First-principles data

| Compound | Space group | experimental value | Theory | Volume [Å³/atom] |
|---|---|---|---|---|
| GaAl2As3 | P3m1 | - | WC | 23.3 |
| θ-Al2O3 | C2/m | volume 9.37 Å³/atom (diffraction) | hybrid DFT (HSE06) | 9.4 |
| hexagonal HoSH | P-6m2 | - | PET-OMat-S (machine-learned potential) | 14.9 |
| monoclinic BaSiN2O8 | C2/m | - | DFT (r2SCAN) | 10.7 |